DFT results

BaSrZrTiO6 in Pmm2 / SevenNet-l3i5 (machine-learned potential) / shear modulus (Hill average) 71.72 GPa / Young's modulus (Hill average) 181.7 GPa / Poisson's ratio (Hill average) 0.267 / longitudinal speed of sound in a polycrystal 6.447 km/s / transverse speed of sound in a polycrystal 3.636 km/s / elastic Debye temperature 498.7 K
ordered Si0.5Ge0.125Sn0.375 in Cmm2 / PBEsol / density of states within about 0.2 eV of the Fermi level 0.040 states/eV per atom
CrNiAs in P-62m, -3.6% biaxial strain in the (0001) plane, other dimensions held / PBEsol / density of states within about 0.2 eV of the Fermi level 0.796 states/eV per atom / spin polarisation near the Fermi level 19.94 % / largest spin moment on one atom 2.351 μB / energy relative to the unstrained cell 38.00 meV/atom / mean in-plane stress, positive in tension -14.03 GPa [expt.: unstrained CrNiAs (P-62m): ordered moment 1.25 μB (powder, for Cr, neutron diffraction)]
Nb4CN2 in I4/mmm / SevenNet-0 (machine-learned potential) / shear modulus (Hill average) 78.41 GPa / Young's modulus (Hill average) 211.3 GPa / elastic constant C11 443.7 GPa / elastic constant C12 108.5 GPa / elastic constant C13 155.8 GPa / elastic constant C33 351.5 GPa
Pb2HgSe3 in P-3m1 / PW91 / volume 28 Å³ per atom
HfTaN2 in P-6m2 / r²SCAN (remark: doubtful: it includes the strain energy of another functional's geometry) / formation energy -1.6 eV per atom
Ga2GeSiO7 in Cm / PBEsol / formation energy -2.1 eV per atom
spinel CuCr2Se4 / PET-OMat-S (machine-learned potential) / formation energy -0.5 eV per atom
TiNbSi2 in Pmm2 / RPBE / density of states within about 0.2 eV of the Fermi level 0.581 states/eV per atom / mean Fermi velocity 4.538 10⁵ m/s
W2CrOsO12 in Imm2 / PET-OMat-S (machine-learned potential) (remark: without LO-TO splitting) / highest zone-center phonon frequency 967 cm⁻¹
PbMg3S4 in R3m, P = 6 GPa / rev-vdW-DF2 / calculated smallest direct gap 1.571 eV
Ca2Si2S3Te3 in C2/m, constrained to the Cd2Si2S3Te3 lattice / LDA (remark: doubtful) / density of states within about 0.2 eV of the Fermi level 0.291 states/eV per atom
MoSn2 in P6_222 / PET-OMAD-S (machine-learned potential) / shear modulus (Hill average) 69.88 GPa / Young's modulus (Hill average) 178.5 GPa / elastic constant C11 225.7 GPa / elastic constant C12 70.98 GPa / elastic constant C13 90.25 GPa / elastic constant C33 252.0 GPa
Cd2PH in P-6m2, P = 6 GPa / TPSS (remark: doubtful: the gap is so narrow that the bands may be crossed or inverted) / calculated band gap 0.0 eV
LaYGa2O6 in P4/mmm, at 12 GPa / PBE / change in volume -5.718 %
Pd in Fm-3m / r²SCAN / elastic constant C44 62.98 GPa [expt.: C44 72 GPa (fcc, 300 K)]
antiperovskite Ni3ZnC / LDA / volume 10 Å³ per atom
Ta5NbN6 in Cm, -3% uniaxial strain along [010] / PBE / energy relative to the unstrained cell 19.80 meV/atom / uniaxial stress, positive in tension -18.52 GPa
MoRu2IrO8 in Cmm2 / PBE (remark: doubtful: it includes the strain energy of another functional's geometry) / formation energy -1.2 eV per atom
zinc metasilicate in R32 / rigid-ion Morse (force field) / elastic constant C44 44.21 GPa
silica in P6_222, under biaxial strain of -0.5% in the (0001) plane / PET-OMat-S (machine-learned potential) / energy relative to the unstrained cell 0.319 meV/atom / mean in-plane stress, positive in tension -0.725 GPa
ReO3-type aluminum fluoride, under biaxial strain of +0.75% in the (111) plane / HSE06@PBE / calculated band gap 9.9 eV [expt.: unstrained AlF3 (R-3c): band gap 11.0 eV (approximate value)]
ordered NiGe0.25Si0.75 in Pm / SevenNet-0 (machine-learned potential) (remark: without LO-TO splitting) / highest zone-center phonon frequency 348 cm⁻¹
MnTaSe2Te2 in P-6m2 / HSE03 (remark: not the ground state) / largest spin moment on one atom 3.785 μB
cubic cesium germanium bromide / r²SCAN / hole mass (harmonic mean over directions) 0.061 m_e
CoNi4Si10 in I4/m, P = 5 GPa / SevenNet-l3i5 (machine-learned potential) / volume 13 Å³ per atom
antimony trioxide in P-3m1 / PBE (remark: doubtful: the cell is unstable against strain in DFT) / elastic constant C11 145.6 GPa / elastic constant C12 138.6 GPa / elastic constant C13 91.78 GPa / elastic constant C33 134.2 GPa / elastic constant C44 -110.0 GPa
LiNbO3-type nickel titanate / rigid-ion Morse (force field) / volume 10 Å³ per atom [expt.: NiTiO3 (R-3): volume 10.08 Å³/atom (diffraction)]
indium monoselenide, sheet / PBE / mean electron effective mass 0.18 electron masses
Hf2TaNbC4 in C2/m / MACE-MPA-0 (machine-learned potential) / volume 12 Å³ per atom
ordered Si0.5Sn0.5 in Fm-3m / WC / volume 22 Å³ per atom
Au4InSb in C2 / PBEsol / density 13.83 g/cm³ / mean distance to the nearest neighbour 2.843 Å / lattice constant a 8.553 Å / lattice constant b 4.953 Å / lattice constant c 6.370 Å / β of the conventional cell 114.2 °